At the PBE+D3 level, CuH (101̄0) (P6₃mc, No. 186) (slab thickness = 12.2 Å) shows a calculated energy band gap of 0.49 eV.
At the WC level, TaTiAl₈ (P2/m, No. 10) shows a calculated energy band gap of 0.00 eV.
According to DFT (r2SCAN), TiZr₂SiO₈ (C2/m, No. 12) has a calculated energy band gap of 1.85 eV.
At the HSE06@PBE level, a two-dimensional crystal of GeBiSbTe₃Se shows a calculated energy band gap of 1.14 eV.
At the PBE+D3(BJ) level, the (010) face of mohite (Cu₂SnS₃) (slab thickness = 17.1 Å) (remark: doubtful: the gap is so narrow that the bands may be crossed or inverted) shows a calculated energy band gap of 0.08 eV.
According to GFN1-xTB (tight binding), SiGe₂C (P4̄m2, No. 115) has a calculated energy band gap of 0.00 eV.
At the hybrid DFT (HSE06) level, a two-dimensional crystal of ScBi₃S₂Se₂Te₂ shows a calculated energy band gap of 1.73 eV.
At the DFT-PBEsol level, MgCd3S2Te2 (R3m) (remark: doubtful: the gap is so narrow that the bands may be crossed or inverted) shows a calculated energy band gap of 0.07 eV.
At the DFT (LDA) level, HfZrS2Se2 (C2/m) (remark: doubtful: the gap is so narrow that the bands may be crossed or inverted) shows a calculated energy band gap of 0.14 eV.
At the LDA (VWN) level, HfTiGe₂ (P2₁/m, No. 11) shows a calculated energy band gap of 0.00 eV.
According to PBEsol0, PbGe3TeSe3 (Cm) has a calculated energy band gap of 1.37 eV.
At the hybrid DFT (HSE06) level, zinc blende HgSe (110) (F4̄3m, No. 216) (slab thickness = 15.5 Å) shows a calculated energy band gap of 0.68 eV. When bulk HgSe (F-43m) is measured, the band gap is 0.0 eV (zero-gap material).
According to HSE06@PBE, double perovskite LiBa₂ReO₆ (110) (slab thickness = 11.4 Å) has a calculated energy band gap of 3.34 eV.
According to HSE06@PBE, BeF2 (P6222) has a calculated energy band gap of 10.40 eV.
According to HSE06@PBE, AgAlS₂ (112̄0) (P3m1, No. 156) (slab thickness = 15.7 Å) has a calculated energy band gap of 2.60 eV. Measurements on bulk AgAlS2 (I-42d) find a band gap of 3.13 eV (single crystal, room-temperature gap).
At the RPBE level, CoAg (112̄0) (P6̄m2, No. 187) (slab thickness = 8.1 Å) shows a calculated energy band gap of 0.00 eV.
At the PBE0@PBE level, Ta₂O₅ (010) (Cmmm, No. 65) (slab thickness = 19.4 Å) shows a calculated energy band gap of 3.48 eV. Experimentally, bulk Ta2O5 (phase not stated) has a band gap of 4.2 eV (300 K).
At the HSE06@PBE level, monoclinic ZrO₂ (001) (slab thickness = 7.8 Å) shows a calculated energy band gap of 5.85 eV. Experimentally, bulk ZrO2 (monoclinic, P21/c) has a band gap of 5.83 eV (direct).
According to DFT (LDA), α-GeSe (Pnma, No. 62) has a calculated energy band gap of 0.54 eV. In the lab, it shows a band gap of 1.0 eV (single crystal, optical absorption).
According to PBE+D3(BJ), zinc blende CdSe (110) (F4̄3m, No. 216) (slab thickness = 13.1 Å) has a calculated energy band gap of 1.12 eV. In the lab, bulk CdSe (zincblende, F-43m) shows a band gap of 1.7 eV (300 K).
According to HSE06@PBE, Sn₃PtSe₈ (R3̄m, No. 166) has a calculated energy band gap of 0.82 eV.
At the MS2 level, HfSnSi₂O₈ (I4̄m2, No. 119) shows a calculated energy band gap of 3.06 eV.
At the DFT-PBEsol level, a (110) surface slab of TiFe (≈12-Å-thick layer) shows a calculated energy band gap of 0.00 eV.
According to DFT-PBEsol, ZrHf₂Nb₂N₅ (Imm2, No. 44) has a calculated energy band gap of 0.00 eV.
According to LDA (VWN), a two-dimensional crystal of SnPtS₄ (P2/m, No. 10) (4 monolayers) has a calculated energy band gap of 0.85 eV.
At the HSE06@PBE level, WSeTe (Pnma) shows a calculated energy band gap of 1.17 eV.
According to hybrid DFT (HSE06), 1T-SnSe2 (P-3m1) has a calculated energy band gap of 0.99 eV. Experiment gives it a band gap of 1.21 eV (1T layered hexagonal (trigonal), 77.6 K, scanning tunneling spectroscopy).
According to hybrid DFT (HSE06), In₂Al₃P₅ (100) (Imm2, No. 44) (slab thickness = 6.0 Å) has a calculated energy band gap of 1.24 eV.
At the DFT-PBE level, Al₃N₂P (100) (Imm2, No. 44) (slab thickness = 8.4 Å) shows a calculated energy band gap of 1.67 eV.
At the HSE03 level, SnGe₂Te₃ (Cm, No. 8) shows a calculated energy band gap of 0.46 eV.
According to WC, a sheet of ZrPCl (P3m1) (3 layers) has a calculated energy band gap of 0.72 eV.
At the PBE0@PBE level, SnSiO₄ (010) (P2₁2₁2, No. 18) (slab thickness = 4.9 Å) shows a calculated energy band gap of 5.57 eV.